Simulation summary

We ran PET-OMat-S (machine-learned potential) on SrMnTeO₆ (No. 149) and found that its volume is 14.0 Å³/atom.
We ran BEEF-vdW on Cd₄OSe₂S (No. 7) and found that its volume is 25.7 Å³/atom.
We ran HSEsol on TiAgAl5 (Cm) and found that its volume is 16.3 Å³/atom.
We ran HISS on Li₃Hg₂In₃Se₆S₂ (No. 1) and found that its volume is 25.7 Å³/atom.
We ran SevenNet-0 (machine-learned potential) on SnPb₅O₈ (No. 10) and found that its volume is 17.6 Å³/atom.
When W₂MoCrC₃N (No. 1) is calculated with DFT-r2SCAN (remark: doubtful: the cells may be in different spin or electronic states, so their differences needn't come from the stated change), the volume is 9.8 Å³/atom.
We ran PET-OMat-S (machine-learned potential) on Cr₂As (No. 129) and found that its volume is 13.4 Å³/atom. Measurements on Cr2As (P4/nmm) find a volume of 13.64 Å³/atom (diffraction).
When La₄Sn₂O (No. 139) is calculated with MACE-MPA-0 (machine-learned potential), the volume is 29.7 Å³/atom.